First-principles data

[HSE06@PBE] Mg2PCl (P3m1), (11-20) surface, 7.9 Å film: electron affinity χ = 3.20 eV
[DFT-LDA] Mo2S3Se (P3m1), neutral vacant S site (VS) (site 2 of 3), 24-atom cell, μ_i = μ_i(pure element) (remark: doubtful: it includes the strain energy of another functional's geometry): energy of formation = 3.63 eV
[DFT (PBE)] vacancy-ordered double perovskite Cs2SnCl6 (111) surface (Fm-3m), 6.2 Å thick film: ionisation energy = 6.83 eV
[PBEsol+D3(BJ)] HgZnSeTe (P3m1), (11-20) surface, 10.8 Å film: ionisation energy = 5.35 eV
[r2SCAN meta-GGA] Li2GaAlO4 (C2/m), (010) surface, 7.2 Å film (remark: doubtful: it includes the strain energy of another functional's geometry): surface energy per unit area = 1.98 J/m2
[PET-MAD-S 1.6 (machine-learned potential)] NbW (Cmmm): mean atomic volume = 16.9 Å3/atom
[PET-OMat-S (machine-learned potential)] LaFeSi (100) surface (P4/nmm), 16.2 Å thick film: surface energy per unit area = 1.20 J/m2
[rVV10] SnGeSb4Se4Te4 (Cm): mean atomic volume = 30.7 Å3/atom
[SCAN] Hf5N5O2 (C2/m) (remark: doubtful: it includes the strain energy of another functional's geometry): formation energy per atom = -2.41 eV atom⁻¹
[optB88-vdW] NbH, (001) film, thickness of about 8 Å, with substitution of the outermost H by F: E_vac − E_F = 5.37 eV
[PBEsol+D3] MgZnCd2O4 (Amm2) (remark: doubtful: it includes the strain energy of another functional's geometry): alloy formation enthalpy from the Amm2 parent compounds MgZn3O4 and MgCd3O4 = 4.032 meV atom⁻¹
[PBE+D3(BJ)] BiSbSeTe2 (R3m), sheet, thickness of 2 layers (remark: doubtful): electron affinity χ = 4.98 eV
[DFT (PBE)] HfTiV2O8 (Cm): magnetization M = 0.17 μ_B/atom
[MEAM (force field)] Fe4CoNi2 (R-3m): K_0 = 185 GPa
[WC] Na3LiV4O12 (C2) (remark: doubtful: it includes the strain energy of another functional's geometry): alloy formation enthalpy from the C2/c parent compounds NaVO3 and LiVO3 = 2.452 meV atom⁻¹
[DFT (PBE)] wurtzite ZnO (P63mc), (10-10) surface, 11.2 Å film (remark: doubtful: it includes the strain energy of another functional's geometry): surface energy per unit area = 0.91 J/m2
[PET-OMAD-S (machine-learned potential)] PtGe2 (Pnnm), neutral Pt on the Ge site (PtGe), 24-atom host supercell, Pt-rich regime: energy of formation = 0.41 eV
[DFT (PBEsol)] Sr2TiRuO6 (I4/m) (remark: doubtful: it includes the strain energy of another functional's geometry): alloy formation enthalpy from the I4/mcm parent compounds SrRuO3 and SrTiO3 = -25.12 meV atom⁻¹
[DFT (PBEsol)] MgZnO2 (P-6m2), substitutional Ga impurity at the Mg site (GaMg), 1/8 substitution: a-axis lattice constant = 3.479 Å, c lattice constant = 4.322 Å, mean distance between the dopant and its 5 nearest neighbours = 1.989 Å, per-atom volume change ΔV/V_0 = 1.193 %
[DFT (PBEsol)] In4As2PSb (I-4) (remark: doubtful): modulus of rigidity (Hill average) = 24.03 GPa, Hill-averaged Young's modulus = 62.79 GPa, ν_VRH = 0.306, theoretical Vickers hardness (H_v, empirical model) = 3.629 GPa, v_L (polycrystal) = 3.973 km/s, transverse sound velocity v_t of the polycrystalline aggregate = 2.099 km/s
[MACE-MPA-0 (machine-learned potential)] MnCoNi2B2 (Fmm2): K_0 = 196 GPa
[DFT-LDA] ZrTiSi2 (Pmc21), (010) surface, 15.3 Å film: E_vac − E_F = 3.98 eV
[DFT (PBE)] NiAl (R-3m), (11-20) surface, 8.2 Å film: surface energy per unit area = 1.68 J/m2
[WC] CdO (Fm-3m): mean atomic volume = 13.0 Å3/atom; vs experiment: volume 12.94 Å³/atom (diffraction)
[MACE-MPA-0 (machine-learned potential)] CaCO (I4mm): K_0 = 93 GPa
[HSE06 hybrid DFT] AuAlC2N4 (C2/m), neutral Al interstitial, 24-atom cell: computed largest gap near E_F = 1.326 eV, computed energy gap between occupied and unoccupied states = 0.000 eV
[DFT (PBEsol)] Ta2AsP (Imm2): formation energy per atom = -0.80 eV atom⁻¹
[DFT (PBE)] rock-salt CsF (Fm-3m), neutral F vacancy, 32-atom cell: total spin moment per cell = 1 μB, largest atomic spin magnetic moment = 0.018 μB
[HSE06@PBE] PbSi5C6 (P31m), (10-10) surface, 9.6 Å film: electron affinity χ = 4.01 eV
[DFT (PBE)] BaSrHfTiO6 (Pmmm): average distance from Ti to its 6 nearest neighbors = 2.003 Å
[DFT-LDA] Sn3Si5 (P-43m): computed band-gap energy = 0.39 eV
[DFT (PBE)] Ga4P2AsSb (R3m), substitutional Te impurity at the As site (TeAs), 1/4 substitution (remark: doubtful: it includes the strain energy of another functional's geometry): substitutional energy = 0.60 eV